Simulation summary

Task: estimate the r2SCAN meta-GGA result for Sc4ZrC3SbHF (P63mc).
Answer: net magnetization 0.00 μB/atom

Q: What does r2SCAN+rVV10 give for Pt2AuSb2Te4 (P-3m1)?
A: The net magnetization is 0.00 μB/atom.

Q: What does DFT-LDA give for TaGe2 (tantalum digermanide) (Pnma)?
A: The net magnetization is 0.00 μB/atom.

Q: What does r2SCAN+rVV10 give for In10Ga4Se21 (P31c)?
A: The net magnetization is 0.00 μB/atom.

Q: What does r2SCAN+rVV10 give for AgMg3Pd(PO4)3 (Imma)?
A: The net magnetization is 0.00 μB/atom.

Task: estimate the r2SCAN+rVV10 result for KSr4GaAs2Te3 (P21/c).
Answer: net magnetization 0.00 μB/atom

Task: estimate the r2SCAN meta-GGA result for Y12Co35AuB24 (Cmmm) (remark: the magnetic order is undecided).
Answer: net magnetization 0.02 μB/atom

Q: What does SCAN give for K8OSe3 (I4/mmm)?
A: The net magnetization is 0.00 μB/atom.

Q: What does r2SCAN meta-GGA give for anti-CdCl2-type yttrium hypocarbide?
A: The net magnetization is 0.10 μB/atom.

Q: What does SCAN give for Nd4SnBiON (Pmn21) (remark: 4f moments left out)?
A: The net magnetization is 0.00 μB/atom.

Task: estimate the r2SCAN meta-GGA result for Ba7Ir2O13 (P-1).
Answer: net magnetization 0.00 μB/atom

Q: What does r2SCAN meta-GGA give for Pd3PbSnGe (Pnma)?
A: The net magnetization is 0.00 μB/atom.

Task: estimate the r2SCAN meta-GGA result for ZrTi35N42 (P1).
Answer: net magnetization 0.00 μB/atom

Q: What does r2SCAN meta-GGA give for VPt8 (I4/mmm)?
A: The net magnetization is 0.00 μB/atom.

Task: estimate the r2SCAN+rVV10 result for YSbCl3 (P-3).
Answer: net magnetization 0.00 μB/atom

Task: estimate the r2SCAN meta-GGA result for LiHfW3S8 (P63/mmc).
Answer: net magnetization 0.00 μB/atom

Task: estimate the r2SCAN meta-GGA result for Rb4Hf2B7N7F12 (P3).
Answer: net magnetization 0.00 μB/atom

Q: What does r2SCAN+rVV10 give for TiSnF8 (Cmmm)?
A: The net magnetization is 0.00 μB/atom.

Task: estimate the r2SCAN+rVV10 result for Cs3Hf12N16 (P321).
Answer: net magnetization 0.00 μB/atom

Task: estimate the r2SCAN meta-GGA result for CaIrO3 (C2/m) (remark: the magnetic order is undecided).
Answer: net magnetization 0.04 μB/atom
Measurements on CaIrO3 (Cmcm) find a saturation moment per atom of 0.008 μB (polycrystal, 5 K, SQUID magnetometry).

Q: What does r2SCAN meta-GGA give for Ac3AsS2 (I4/mmm)?
A: The net magnetization is 0.00 μB/atom.

Q: What does r2SCAN meta-GGA give for CeSc2In9(BO3)12 (P3) (remark: the magnetic order is undecided)?
A: The net magnetization is 0.02 μB/atom.

Q: What does HSE06 hybrid DFT give for LiScTi2N4 (Ccc2)?
A: The net magnetization is 0.00 μB/atom.

Task: estimate the r2SCAN meta-GGA result for SrTi3O7 (C2/c).
Answer: net magnetization 0.00 μB/atom